First-principles data

compound	space group	system	functional	remark	computed bandgap [eV]	observed
TiTa3O6	No. 148	-	r2SCAN+rVV10	-	0.7	-
NaTi2(PO4)3	R-3c	no spin	HSE06	-	4.3	-
M-type TbTaO4	-	-	DD-r2SCANH	4f levels left out	6.7	band gap 4.0 eV (optical transmittance)
Ta4N5	No. 87	-	r2SCAN	-	0.0	-
Y4N2Se2S	C2/m	-	G0W0 with spin-orbit coupling	-	2.7	-
CaTiSiO5	C2/c	-	HSE06	-	4.7	-
Cd3SiO5	P4/nmm	-	HSE06	-	2.5	-
Sr2TaN3	C2/c	-	r2SCANh	-	3.5	-
DySe2	No. 129	-	r2SCAN+rVV10	4f levels left out	0.0	-
luzonite-type InGa3As4	-	-	HSE06	-	1.0	In0.25Ga0.75As (alloy, F-43m): band gap 1.18 eV (film, strained on GaAs, optical measurement)
Al28BC21	R3	no spin	r2SCAN	-	0.0	-
Co2VSe3	P21/m	-	r2SCAN	-	0.0	-